Compound & Space group & System & experiment & Theory & Volume per atom [A^3/atom] \\
\hline
Ra$_3$Au$_2$ & P4/mbm, #127 & - & - & r²SCAN & 40.7 \\
CsSb$_2$F$_7$ & C2, #5 & - & CsSb2F7 (C2/c): volume = 18.58 Å³/atom (diffraction) & r²SCAN & 18.8 \\
Ga$_3$GeS$_3$ & R$\bar{3}$m, #166 & - & - & r2SCAN+D4 & 21.9 \\
Y$_2$O$_2$Te & I4/mmm, #139 & - & - & r²SCAN & 19.2 \\
CsClF & I4/mmm, #139 & - & - & rev-vdW-DF2 & 28.4 \\
Sr$_2$ZnAs$_2$ & Ibam, #72 & - & - & r2SCAN+rVV10 & 26.6 \\
NH4Na2I3 & Imm2 & - & - & r²SCAN & 23.6 \\
Li2CaSiO4 & Pc & - & Li2CaSiO4 (I-42m): volume = 10.33 Å³/atom (diffraction) & PBEsol & 11.6 \\
NaAsP2S6 & R3 & - & - & r²SCAN & 23.2 \\
PdBi2 & P-3m1 & - & PdBi2 (I4/mmm): volume = 24.46 Å³/atom (diffraction) & r2SCAN+rVV10 & 25.8 \\
SrLaPt$_2$Sb$_2$ & Imm2, #44 & - & - & r²SCAN & 26.3 \\
Pb$_4$CdTe$_5$ & R$\bar{3}$m, #166 & - & - & r2SCAN+rVV10 & 32.8 \\
TeSe$_2$ & C2/m, #12 & - & - & optB86b-vdW & 27.1 \\
KBa4Nb3S12 & P1 & - & - & r²SCAN & 31.8 \\
CaCu$_3$Zn$_2$ & P6/mmm, #191 & - & - & r²SCAN & 15.6 \\
MnGe$_3$Se$_4$ & R3m, #160 & - & - & r2SCAN+rVV10 & 21.7 \\
Ag$_3$NbSe$_4$ & I$\bar{4}$3m, #217 & - & - & r2SCAN+rVV10 & 21.4 \\
Sr$_2$NbO$_4$ & P4/mmm, #123 & - & - & r²SCAN & 14.8 \\
YPd3Be2 & P6/mmm & - & - & r²SCAN & 14.8 \\
Cs$_2$LuF$_5$ & Cm, #8 & - & - & r²SCAN & 21.3 \\
RbPd$_2$As$_2$ & Pnma, #62 & - & - & r2SCAN+rVV10 & 24.3 \\
CaAlNbO$_5$ & Cc, #9 & - & - & r²SCAN & 12.6 \\
ScI$_2$ & P$\bar{3}$m1, #164 & - & - & PBEsol & 32.2 \\
LiHoCu2Cl6 & Pmn21 & no spin & - & r²SCAN & 23.5 \\